DFT results

NaCuSe (P4/nmm, #129) was studied in DFT (PBE), where its density equals 4.74 g/cc, its E_compound − E_competing phases equals 43 meV/atom, its cohesion energy equals 3.00 eV per atom and its N(EF) equals 0.00 per eV per atom.

ordered IrIn0.2Ga0.8 (P4/mmm, #123) was studied in DFT (r2SCAN), where its bulk elastic modulus equals 230 GPa.

Within DFT (PBE), the (111) surface plane of ThPa3 (Pm-3m, #221) is found to have a γ_surf of 1.42 J/m².

Pd3H2 (P-3m1, #164) was studied in DFT (r2SCAN), where its formation enthalpy equals -0.05 eV per atom.

Within DFT (r2SCAN), PdPtSn2 (P-3m1, #164) is found to have a mean atomic volume of 20.3 Å3/atom.

Within DFT (r2SCAN), AgCuS (Cmcm) is found to have a mean atomic volume of 18.3 Å3/atom. In the lab, it shows a volume of 18.00 Å³/atom (diffraction).

BaCa2(O2)3 (C2/c, #15) was studied in r2SCAN+rVV10, where its formation enthalpy equals -2.17 eV per atom.

YRh (Cmcm, #63) was studied in DFT (PBE), where its formation enthalpy equals -0.78 eV per atom. Experiment gives YRh (Pm-3m) a formation enthalpy of -152 kJ/mol (298 K, high temperature calorimetry).

thenardite-type Ag2SO4 was studied in r2SCAN+D4, where its formation enthalpy equals -1.01 eV per atom. In the lab, it shows a formation enthalpy of -715 kJ/mol (orthorhombic, 298 K).

cubic BN, doped with 10^18.5 cm⁻³ Be, grown at 1600 °C with anion share 1 and 10^0 bar of hydrogen was studied in our DFT code (r2SCAN) (remark: hydrogen from H2 or its compound with the anion, whichever gives it the lower chemical potential), where its base-10 logarithm of the hole concentration per cm³ equals 17.82, its log₁₀ solid solubility (cm⁻³) equals 19.64 and its supersaturation of the dopant equals -0.835 eV.

Within r2SCAN+rVV10, the (102) surface plane of orthorhombic Ca2Si is found to have a γ_surf of 0.94 J/m².

Within DFT (r2SCAN), NaMgH3 (Pnma, #62) is found to have a density of 1.53 g/cc, an E_compound − E_competing phases of -17 meV/atom and a cohesion energy of 2.26 eV per atom.

Ag2Au3S5 (C2/m) was studied in hybrid DFT (HSE06), where its calculated direct gap Eg^dir equals 1.40 eV and its bandgap calculated with spin–orbit coupling (SOC) equals 1.16 eV.

BaCu (R-3m, #166) was studied in r2SCAN+rVV10, where its sliding barrier ΔE_slide equals 0.82 meV/Å² and its energy barrier for interlayer sliding at the more resistant gap if two exist equals 0.82 meV/Å².

UScSi (P4/nmm, #129) was studied in DFT (PBEsol), where its PBEsol energy gap between non-f states at the valency found in the Hubbard-I limit equals 0.0 eV.

Within VASP (PBEsol), BP, doped with 10^18.5 cm⁻³ Be, grown at 1100 °C with anion share 0.3 is found to have a base-10 logarithm of the hole concentration per cm³ of 18.28, a decimal logarithm of the compensation charge density in cm⁻³ of 12.01 and a supersaturation of the dopant of -0.525 eV.

SnSe, doped with 10^18.1 cm⁻³ Na, grown at 300 °C with anion share 1 was studied in HSE (33% exact exchange) defect energies in mass action (remark: in holes, at the solubility limit), where its log10 of the doping limit in cm⁻³ equals 18.76.

Within hybrid DFT (HSE06), Y6TeO12 (R-3, #148) is found to have a calculated band gap Eg of 4.75 eV.

Within DFT (PBE), B19 VPt is found to have a magnetic moment of 0.00 μB per atom.

The (01-15) surface plane of corundum (Al2O3) was studied in DFT (r2SCAN), where its γ_surf equals 2.26 J/m². Experimentally, Al2O3 (R-3c) has a mean surface energy of 1 J/m² (from equilibrium with liquid nickel, sessile drop).

Within DFT (r2SCAN), HfPt2 (I4/mmm) is found to have a mean atomic volume of 17.1 Å3/atom.

TlAsO3 (Pbcm) was studied in r2SCAN+rVV10, where its density equals 6.87 g/cc, its E_compound − E_competing phases equals 51 meV/atom and its cohesion energy equals 4.03 eV per atom.

LiY2Ru (P4/mmm) was studied in r2SCAN+rVV10, where its density equals 5.04 g/cc, its E_compound − E_competing phases equals 22 meV/atom, its cohesion energy equals 4.46 eV per atom and its N(EF) equals 0.56 per eV per atom.

Within r2SCAN+rVV10, KSb4O6I (P6/mmm, #191) is found to have a density of 4.67 g/cc and a cohesion energy of 3.98 eV per atom.

Within our DFT code (PBEsol), Si: silicon with 3 O added and 1 Si removed, structure 7234ec is found to have an energy relative to the initial configuration of -0.59 eV.

Sr3Pd2As2 (Immm, #71) was studied in DFT (r2SCAN), where its formation enthalpy equals -1.04 eV per atom.

Within DD-RSH-CAM with spin-orbit coupling, CaSnN2 (R-3m, #166) is found to have a calculated band gap Eg of 2.88 eV. When it is measured, the band gap is 2.3 eV (UV-vis diffuse reflectance).

K4GeSe4 (P-43n, #218) was studied in r2SCAN+rVV10, where its mean atomic volume equals 31.9 Å3/atom.

LiAlS2 (P1, #1) was studied in DD-RSH-CAM, where its calculated lowest direct band-to-band transition energy minus band gap in DD-RSH-CAM equals 0.03 eV.

PdWS2 (P6_3mc, #186) was studied in r2SCAN+rVV10, where its magnetic moment equals 0.00 μB per atom.

Within DFT (r2SCAN), CaHf2Pd2 (I4/mmm, #139) is found to have a calculated band gap Eg of 0.00 eV.

Within hybrid DFT (HSE06), ordered Ga0.8Al0.2As (I-4, #82) is found to have a calculated direct gap Eg^dir of 1.75 eV. Measurements on Ga0.8Al0.2As (alloy, F-43m) find a band gap of 1.76 eV (film, low temperature, -400 mV bias, photocurrent onset).